Calculated properties

DFT-r2SCAN gives PdHg (P6$_{3}$/mmc) a computed band gap of 0.00 eV.
r2SCAN+rVV10 predicts that In$_{2}$BrCl$_{2}$ (P4/mmm) has a spin polarisation of the current, negative for the minority spin of 0.00 %, a root-mean-square Fermi velocity of 8.31 10⁵ m/s, a lowest plasma frequency of any direction of 3.00 eV, a resistivity times mean free path of 44.0 10⁻¹⁶ Ω m², a resistivity times mean free path, along the best axis of 39.4 10⁻¹⁶ Ω m² and a resistivity times mean free path, along the worst axis of 46.8 10⁻¹⁶ Ω m².
r2SCAN, at 300 K with vibrations predicts that TbB$_{3}$O$_{6}$ (Pca2$_{1}$) has a volume at 300 K with vibrations by r2SCAN of 8.56 Å³ per atom. As measured, TbB3O6 (C2/c) has a volume of 9.72 Å³/atom (293 K, diffraction).
PBEsol, for the best-conducting or the mean polarisation gives Be$_{12}$SiB$_{6}$ (Pmm2) (wavelength: 633, thickness: 10) an energy of the lowest plasmon for the best-conducting or the mean polarisation of 1.99 eV.
Boltzmann equation in PET-MAD, on a structure that the potential relaxed and DFT didn't predicts that OsGa2 (Fddd) (temperature: 300) has a mean lattice thermal conductivity at 300 K by the Boltzmann equation in a learned potential of 8.33 W/(m K), a lattice thermal conductivity in its best direction at 300 K by the Boltzmann equation in a learned potential of 10.08 W/(m K), a lattice thermal conductivity in its worst direction at 300 K by the Boltzmann equation in a learned potential of 6.90 W/(m K), a ratio of the best direction's lattice thermal conductivity to the worst's at 300 K by the Boltzmann equation in a learned potential of 1.46, a mean lattice thermal conductivity with one isotope of each element at 300 K by the Boltzmann equation in a learned potential of 8.43 W/(m K) and a mean width of the phonons, as a share of their frequency, at 300 K by the Boltzmann equation in a learned potential of 1.00 %.
r2SCAN+rVV10 predicts that GaAlSb2 (P-4m2) (temperature: 300) has a lattice thermal conductivity in its best direction at 300 K by the Boltzmann equation in r2SCAN of 43.78 W/(m K), a mean lattice thermal conductivity with one isotope of each element at 300 K by the Boltzmann equation in r2SCAN of 43.28 W/(m K), a share of the heat-carrying phonons' scattering that is by four-phonon collisions at 300 K by the Boltzmann equation in r2SCAN of 20.8 %, a free path beyond which half of the heat is carried at 300 K by the Boltzmann equation in r2SCAN of 1096.8 nm, a lattice thermal conductivity along a at 300 K by the Boltzmann equation in r2SCAN of 43.78 W/(m K) and a lattice thermal conductivity along b at 300 K by the Boltzmann equation in r2SCAN of 43.78 W/(m K).
DFT-r2SCAN gives Rb$_{2}$InAlSn$_{4}$ (P2$_{1}$) a volume of 32.1 Å³/atom.
DFT-r2SCAN predicts that LiSr$_{3}$CeMgCd$_{4}$As$_{7}$ (R3m) has a density of 5.40 g/cm³, a cohesive energy of 3.15 eV/atom and a states at Fermi level of 0.132 per eV per atom.